First-principles data

## Th3P4-type U3As4
r2SCAN+rVV10 results
formation energy from the elements: -1.05 eV per atom
measured: formation enthalpy -720 kJ/mol (298 K)

## FePt2Cu (I4/mmm)
r2SCAN results
magnetization M: 1.01 μ_B/atom

## NdZnAsO (P4/nmm)
the study of doping limits (r2SCAN, against HSE06's band edges) results
n-type doping limit (E_CBM − EF): 0.54 eV
EF − EV at the p-type doping limit: -0.80 eV

## PtTh4Te4 (P4/mcc), elements: metals
r2SCAN results
minimum site-exchange energy of two unlike atoms: 1.00 eV

## CaCd3O4 (I4/mmm)
r2SCAN+rVV10 results
formation energy from the elements: -1.82 eV per atom

## BeP2 (C2/c)
r2SCAN results
theoretical density: 2.48 g/cm3
formation energy with respect to competing phases: -213 meV atom⁻¹
crystal binding energy relative to isolated atoms: 3.93 eV per atom
measured: BeP2 (phase not stated): density 2.49 g/cm³

## Tl2PbCr2O8 (11-20) surface (R-3m), against: GaAs
r2SCAN+rVV10 results
remark: the crystal distorts in a learned potential
ionization energy (IE) calculated with a semilocal XC functional: 7.08 eV
E_vac − E_CBM (semilocal DFT): 4.94 eV

## YCuW2O8 (P2/c)
HSEsol results
mean atomic volume: 12.0 Å^3/atom
measured: volume 12.21 Å³/atom (diffraction)

## wurtzite AlN (P63mc)
r2SCAN results
ionisation energy of a hydrogen-like donor: 71.8 meV
donor Bohr radius: 12.2 Å
total (electronic + ionic) dielectric constant ε0 for screening of a point charge: 8.1

## Zr3CuO (Cmcm)
r2SCAN+rVV10 results
elongation of the Wulff shape: 1.04
Wulff shape flatness: 1.07
percentage of total facet area from the dominant form in the equilibrium morphology: 23 %
average surface energy γ_avg of the Wulff particle: 2.022 J m⁻²
5 nm particle formation energy: -1.045 eV per atom
sphericity of the Wulff shape: 0.95

## Mn6AlGe (112) surface (P4/mmm)
r2SCAN results
E_ads(H) from r2SCAN: -0.71 eV
E_ads(N) from r2SCAN: -1.02 eV
r²SCAN adsorption energy difference ΔE_H* − ΔE_N*: 0.315 eV

## MgHgZn2S4 (I-42m), (110) surface
r2SCAN results
remark: on (110), next to Hg and S
r2SCAN activation energy for H2 dissociation from the gas phase: 1.03 eV
r2SCAN H2* dissociation barrier: 1.10 eV
transition-state (TS) energy for H2 splitting at the r2SCAN level: 1.03 eV
r2SCAN dissociative adsorption energy of H2 (adjacent fragments): 0.25 eV